X1-Lu₂SiO₅ by HSE06 hybrid DFT -> calculated minimum direct energy gap 6.67 eV, calculated energy gap including spin-orbit interaction 6.34 eV; vs measured: Lu2SiO5 (C2/c): optical gap = 6.6 eV (8 K)
rhombohedral Na₂Sr₂HgPo₂Te (space group R3̄m, no. 166) by HSE06 hybrid DFT -> calculated minimum direct energy gap 1.57 eV
hexagonal Cs₃Y₂I₉ (space group P6₃/mmc, no. 194) by HSE06 hybrid DFT -> calculated minimum direct energy gap 3.60 eV
Cs2SiSb2 (space group C2/c) by r2SCAN+rVV10 -> calculated minimum direct energy gap 1.24 eV
Li2SrSiO4 (space group I-42m) by HSE06 hybrid DFT -> calculated minimum direct energy gap 7.41 eV, density 3.62 g cm⁻³, decomposition energy (negative if stable) 12 meV per atom
orthorhombic ZnHfN₂ (space group Pna2₁, no. 33) by HSE06 hybrid DFT -> calculated minimum direct energy gap 4.30 eV
orthorhombic Na₂La₂Ag(BO₃)₃ (space group Ima2, no. 46) by HSE06 hybrid DFT -> calculated minimum direct energy gap 4.68 eV
hexagonal GaO (space group P6̄m2, no. 187) by rev-vdW-DF2 -> calculated minimum direct energy gap 0.93 eV
rhombohedral YAlF₆ (space group R3̄, no. 148) by r2SCAN meta-GGA -> calculated minimum direct energy gap 8.50 eV
tetragonal CuZn₂AlTe₄ (space group I4̄2m, no. 121) by HSE06 hybrid DFT -> calculated minimum direct energy gap 2.26 eV, calculated energy gap including spin-orbit interaction 2.02 eV
monoclinic Ag₄O₂N₂S (space group Pc, no. 7), non-spin-polarized by r2SCANh -> calculated minimum direct energy gap 1.68 eV, density 6.44 g cm⁻³
triclinic CaMg₂Mn₂(CN₂)₅ (space group P1̄, no. 2) by HSE06 hybrid DFT -> calculated minimum direct energy gap 4.02 eV